Simulation summary

| formula | space group | system | theory | remark | result | experimental value |
|---|---|---|---|---|---|---|
| B2AsP | I-42d | - | r²SCAN | - | bulk modulus 155 GPa | - |
| SrNb2O5 | P21 | - | r2SCAN+rVV10 | - | volume 13.3 Å³ per atom | - |
| RbCuPdF5 | Imma | - | r2SCAN+U | - | volume 15.5 Å³ per atom | RbCuPdF5 (Pnma): volume = 16.70 Å³/atom (diffraction) |
| Nb21Si8 | P4/mbm | no spin | r²SCAN | - | energy of formation -0.47 eV per atom | - |
| RuCu | Pmma | - | r²SCAN | - | density 10.72 g/cm³; energy above competing phases 276 meV/atom; cohesive energy 4.82 eV/atom; states at Fermi level 0.77 per eV per atom | - |
| LaTm3Se3S3 | I213 | - | r²SCAN | - | bulk modulus 54 GPa | - |
| ZnIn2GeN4 | Pc | - | r²SCAN | - | energy of formation -0.17 eV per atom | - |
| SrSiF6·2H2O | C2/m | - | r²SCAN | - | computed band gap 6.65 eV | - |
| Y3Cu4 | R-3 | - | r²SCAN | - | density 6.27 g/cm³; energy above competing phases 66 meV/atom; cohesive energy 4.17 eV/atom; states at Fermi level 0.53 per eV per atom | - |
| MnPd4Ag | P4/mmm | - | r²SCAN | - | largest atomic moment 4.19 μB; magnetisation 0.00 T; size of the spin polarisation at Fermi level 0.00 %; lead of parallel spins over the best other order -17 meV per magnetic atom | - |
| Ti3SbN3 | P4/mmm | no spin | r²SCAN | - | volume 12.7 Å³ per atom | - |
| Sr3WCr2MnCu2 | Cmcm | - | r²SCAN | - | energy of formation 0.09 eV per atom | - |
| NaCdAs | Pnma | - | r2SCAN+rVV10 | - | density 5.23 g/cm³; energy above competing phases -111 meV/atom; cohesive energy 2.34 eV/atom | - |
| BaCoGaN2 | P1 | - | r²SCAN | - | density 5.71 g/cm³; energy above competing phases 84 meV/atom; cohesive energy 4.35 eV/atom; states at Fermi level 0.06 per eV per atom | - |
| Mo3B(010) slab | Cmcm | - | r²SCAN | - | work function 4.68 eV | - |
| AlSeF7 | P3 | - | r²SCAN | - | density 2.79 g/cm³; energy above competing phases 94 meV/atom; cohesive energy 3.99 eV/atom | - |
| Ga4O5 | P21 | - | r²SCAN | - | net moment 0.00 μB per atom | - |
| ScAl3N4 | Cm | - | r²SCAN | - | bulk modulus 187 GPa | - |
| AlRuVO5 | P21/c | - | r2SCAN+U | - | energy of formation -2.32 eV per atom | - |
| Rb2SnIrO6 | Fm-3m | - | HSE | - | computed least direct gap 1.50 eV; density 7.44 g/cm³ | - |
| Hf3Mn2GaN | Fd-3m | - | GGA-PBEsol | the magnetic order is undecided | net moment 0.36 μB per atom | - |
| Hf2VMn3 | P63/mmc | - | r2SCAN+rVV10 | - | net moment 0.59 μB per atom | - |
| Lu2Mn3Ru | P63/mmc | double counting: fixed, kelvin: 600 | PBEsol+DMFT at 600 K with a fixed double counting, paramagnetic | - | paramagnet's gap by DMFT 0.0 eV; paramagnet's largest lasting local moment along one axis by DMFT 2.90 μB; largest instantaneous local moment along one axis by DMFT 3.24 μB | - |
| PtGeTe | Pca21 | - | r2SCAN+rVV10 | - | computed least direct gap 0.63 eV | - |
| In7Si | Pm | - | r²SCAN | - | density 6.57 g/cm³; cohesive energy 2.68 eV/atom; states at Fermi level 0.34 per eV per atom | - |
| Co2FeSi | Fm-3m | - | r²SCAN | - | density 7.63 g/cm³; energy above competing phases -54 meV/atom; cohesive energy 5.11 eV/atom; states at Fermi level 0.17 per eV per atom | - |
| hafnium dioxide (HfO2) | P21/m | - | r2SCAN+rVV10 | - | volume 11.5 Å³ per atom | HfO2 (P21/c): volume = 11.53 Å³/atom (diffraction) |
| Be2AlNbN4 | I-42m | - | HSE | - | computed band gap 4.37 eV | - |
| Sr3As4O12Cl2 | P-3 | - | r2SCAN+rVV10 | - | shear modulus 27 GPa; Young's modulus 69 GPa | - |
| Te2S4 | Cmc21 | no spin | r2SCAN+rVV10 | - | density 3.91 g/cm³; cohesive energy 2.83 eV/atom | - |
| AgPb2O4 | R-3m | - | r²SCAN | - | bulk modulus 87 GPa | - |
| SrMn3HfN5 | P4/nmm | - | r²SCAN | - | volume 14.3 Å³ per atom | - |